Q: What does PET-OMAD-S (machine-learned potential) give for PbTe (lead monotelluride) (space group #194)?
A: The volume is 34.0 Å³/atom.
Measurements on PbTe (Fm-3m) find a volume of 29.18 Å³/atom (diffraction).

Q: What does DFT (LDA) give for a substitutional W impurity at the Ti site in TiH (titanium monohydride) (space group #225) (on 1 of 16 sublattice sites)?
A: The density of electronic states g(E) within roughly 0.4 eV on either side of the Fermi level is 0.847 states/eV per atom.

Task: estimate the DFT (r2SCAN) result for paratellurite (tellurium(IV) oxide).
Answer: theoretical direct gap E$_g$,dir 3.447 eV
When TeO2 (P43212) is measured, the smallest direct gap is 3.79 eV (alpha-TeO2 (paratellurite), powder, diffuse reflectance spectroscopy).

Q: What does Stillinger-Weber (force field) give for ZnTe (zinc telluride) (space group #216)?
A: The volume is 28.4 Å³/atom.
In experiments on it, the volume is 28.22 Å³/atom (diffraction).

Q: What does rev-vdW-DF2 give for a substitutional N impurity at the O site (site 2 of 5) in ZnPb$_2$SnO$_5$ (zinc lead tin oxide) (space group #156) (on 1 of 20 sublattice sites)?
A: The unit-cell parameter a is 3.347 Å, the c-axis lattice parameter is 14.62 Å, the average bond length at the dopant site (3 nearest neighbors) is 2.170 Å and the atomic volume change ΔΩ/Ω$_0$ is -1.644 %.

Q: What does PBE+D3(BJ) give for Sn$_9$Se$_{16}$Cl$_2$ (space group #160) (long dopant–dopant distance)?
A: The theoretical energy gap between occupied and unoccupied states is 0.000 eV.

Q: What does DFT (r2SCAN) give for the (100) face of SrAuSi$_3$ (strontium gold silicide) (space group #107) (film 4.4 angstroms in thickness)?
A: The surface energy σ is 0.78 J/m^2.

Q: What does r2SCAN+rVV10 give for the neutral C interstitial in Ti$_5$Se$_4$ (titanium selenide) (space group #87) (supercell of 27 atoms)?
A: The density of electronic states g(E) within roughly 0.4 eV on either side of the Fermi level is 0.631 states/eV per atom.

Task: estimate the DFT-PBE result for the (11$\bar{2}$0) face of PdAg$_3$ intermetallic (space group #187) (film 5.6 angstroms in thickness).
Answer: vacuum work function 4.15 eV

Q: What does DFT-PBEsol give for the (110) face of Co$_2$PdNi intermetallic (space group #47) (film 4.2 angstroms in thickness)?
A: The density of electronic states g(E) within roughly 0.2 eV on either side of the Fermi level is 1.248 states/eV per atom, the spin polarisation of the electronic states near the Fermi level is -72.14 % and the maximum site-projected spin moment is 1.863 μ_B.

Task: estimate the DFT (LDA) result for the (010) face of Sr2PbO4-type dicadmium stannate (film 10.0 angstroms in thickness).
Answer: valence band maximum below the vacuum level 6.17 eV

Task: estimate the hybrid DFT (HSE06) result for a neutral Al antisite on the Te site in Al$_2$CTe (space group #160) (supercell of 64 atoms).
Answer: theoretical energy gap between occupied and unoccupied states 0.000 eV and maximum site-projected spin moment 0.009 μ_B

Task: estimate the DFT-PBE result for the (110) face of YInN$_2$ (yttrium indium nitride) (space group #123) (film 4.8 angstroms in thickness) (remark: doubtful: it includes the strain energy of another functional's geometry).
Answer: surface energy σ 0.71 J/m^2

Q: What does DFT-PBE give for a substitutional Ge impurity at the Al site in GaAlAsSb (space group #160) (on 1 of 7 sublattice sites)?
A: The substitution energy is 1.33 eV.

Q: What does PW91 give for Au substituting for Cd in CaCdGeP2 (space group P63mc) (1 in 6) (remark: doubtful)?
A: The M$_{tot}$ per cell is 0.305 μ_B and the maximum site-projected spin moment is 0.022 μ_B.

Task: estimate the DFT (LDA) result for the (010) face of NiPdGe$_2$ (nickel palladium germanide) (space group #31) (film 11.3 angstroms in thickness).
Answer: vacuum work function 4.86 eV

Q: What does revPBE+D3(BJ) give for the (110) face of β-cristobalite silicon(IV) oxide (space group #122) (film 12.5 angstroms in thickness)?
A: The valence band maximum below the vacuum level is 8.07 eV.
Experiment gives SiO2 (amorphous) an ionisation energy of 9.4 eV.

Task: estimate the HSE06@PBE result for the (110) surface of thortveitite-type In2Ge2O7 (space group C2/m) (5.3 Å film).
Answer: valence band maximum below the vacuum level 8.81 eV

Q: What does DFT (LDA) give for a substitutional Sn impurity at the Ga site in a sheet of GaTeCl (on 1 of 12 sublattice sites)?
A: The conduction band minimum below the vacuum level is 5.23 eV.

Task: estimate the DFT (r2SCAN) result for a neutral vacant Y site in GdYSb$_2$ (gadolinium yttrium antimonide) (space group #166) (28-atom supercell, elemental reference states) (remark: doubtful: it includes the strain energy of another functional's geometry).
Answer: E$_f$ 5.52 eV

Task: estimate the DFT-PBEsol result for the (001) face of Cs$_2$Te (dicesium telluride) (space group #62) (film 11.4 angstroms in thickness).
Answer: valence band maximum below the vacuum level 3.02 eV
Experiment gives Cs2Te (Pnma) an ionisation energy of 3.5 eV (photoemission threshold, Eg + Ea).

Task: estimate the DFT-PBE result for LaTaO$_4$ (lanthanum orthotantalate) (space group #13).
Answer: formation energy -3.27 eV per atom

Task: estimate the DFT-PBEsol result for MgCdZn$_2$O$_4$ (magnesium cadmium zinc oxide) (space group #38).
Answer: formation energy -1.61 eV per atom

Q: What does DFT-PBEsol give for a neutral vacant P site (site 3 of 3) in tetragonal trizinc diphosphide (supercell of 40 atoms)?
A: The theoretical energy gap between occupied and unoccupied states is 0.000 eV.